Computed values

PET-OMat-S (machine-learned potential) predicts that Ga4Al4N7Sb (space group Cm) has a lowest ω_opt(Γ) (< 0 if imaginary) of 64.92 1/cm. PET-OMAD-S (machine-learned potential) predicts that Mg4GaSb (space group R-3m) has a lowest ω_opt(Γ) (< 0 if imaginary) of 69.03 1/cm. PET-MAD-S 1.6 (machine-learned potential) gives Ge5Sn7 (space group Cm, monoclinic) a lowest ω_opt(Γ) (< 0 if imaginary) of 35.22 1/cm. PET-OMat-S (machine-learned potential) gives Na2O (space group Pn-3m, cubic) a lowest ω_opt(Γ) (< 0 if imaginary) of -49.46 1/cm. EAM (force field) gives gamma-TiCu (at a pressure of 1.5 GPa) a lowest ω_opt(Γ) (< 0 if imaginary) of 170.6 1/cm. DFT (PBE) predicts that MoWO6 (space group P4/mmm, tetragonal) (under biaxial strain of +1.5% in the (001) plane) has a lowest ω_opt(Γ) (< 0 if imaginary) of -428.3 1/cm. DFT (PBEsol) predicts that a sheet of SnSSe (-1.6% biaxial strain in its plane) has a lowest ω_opt(Γ) (< 0 if imaginary) of 136.2 1/cm. DFT-LDA predicts that ZrSnTe (space group P4/nmm, tetragonal) has a lowest ω_opt(Γ) (< 0 if imaginary) of 82.92 1/cm. SevenNet-l3i5 (machine-learned potential) predicts that NaInSnO4 (space group Pmc21) has a lowest ω_opt(Γ) (< 0 if imaginary) of 64.80 1/cm. MACE-MPA-0 (machine-learned potential) gives Na3AgO (space group Pm-3m, cubic) (under biaxial strain of -2.4% in the (001) plane) a lowest ω_opt(Γ) (< 0 if imaginary) of 78.58 1/cm. DFT-LDA predicts that 1T-TiS2 (space group P-3m1) has a lowest ω_opt(Γ) (< 0 if imaginary) of 194.2 1/cm. DFT-LDA predicts that Mg3S2Se (space group P-3m1, trigonal) (under biaxial strain of +2% in the (11-20) plane) has a lowest ω_opt(Γ) (< 0 if imaginary) of 103.6 1/cm and an average ε_∞ of 5.905. r2SCAN meta-GGA predicts that MgZn3O4 (space group P3m1, trigonal) (under biaxial strain of +2.4% in the (11-20) plane) has a lowest ω_opt(Γ) (< 0 if imaginary) of 71.35 1/cm. PET-MAD-S 1.6+D3(BJ) (machine-learned potential) predicts that WSTe (space group P-6m2) (-2.4% biaxial strain in the (0001) plane) has a lowest ω_opt(Γ) (< 0 if imaginary) of 29.50 1/cm. MACE-MPA-0 (machine-learned potential) gives SnGeSi2O8 (space group Pmmm, orthorhombic) a lowest ω_opt(Γ) (< 0 if imaginary) of 75.45 1/cm. PET-OMat-S (machine-learned potential) predicts that cubic ReO3 (space group Pm-3m, cubic) has a lowest ω_opt(Γ) (< 0 if imaginary) of 349.9 1/cm. rev-vdW-DF2 gives 3R-MoSe2 (under biaxial strain of -0.75% in the (0001) plane) a lowest ω_opt(Γ) (< 0 if imaginary) of 163.7 1/cm. PET-OMAD-S (machine-learned potential) predicts that Pt6GaBi (space group P4/mmm, tetragonal) has a lowest ω_opt(Γ) (< 0 if imaginary) of 48.66 1/cm. PET-OMat-S (machine-learned potential) predicts that PtAl2 (space group I4/mmm, tetragonal) has a lowest ω_opt(Γ) (< 0 if imaginary) of 147.0 1/cm. DFT (PBE) predicts that GeHf2O6 (space group C222, orthorhombic) has a lowest ω_opt(Γ) (< 0 if imaginary) of -28.86 1/cm, an average ε_∞ of 2.631 and an isotropically averaged refractive index n(λ → ∞) of 1.622. r2SCAN meta-GGA predicts that thorianite (ThO2) (+2% biaxial strain in (001), no Poisson relaxation) has a lowest ω_opt(Γ) (< 0 if imaginary) of 235.1 1/cm, an average ε_∞ of 4.493, an isotropically averaged refractive index n(λ → ∞) of 2.120 and a Δn (n_e − n_o) of -0.021. In experiments on unstrained ThO2 (Fm-3m), the electronic permittivity is 4.7 (295 K, infrared ellipsometry) and the refractive index is 2.2 (visible spectrum). PET-MAD-S 1.6 (machine-learned potential) gives zinc-blende InSb (uniaxial [111] strain of +0.5%) a lowest ω_opt(Γ) (< 0 if imaginary) of 173.7 1/cm. r2SCAN meta-GGA gives 2H-SiC (under biaxial strain of +0.75% in the (0001) plane) a lowest ω_opt(Γ) (< 0 if imaginary) of 270.9 1/cm. PET-OMAD-S (machine-learned potential) predicts that Al3PAs2 (space group P3m1, trigonal) has a lowest ω_opt(Γ) (< 0 if imaginary) of 60.93 1/cm.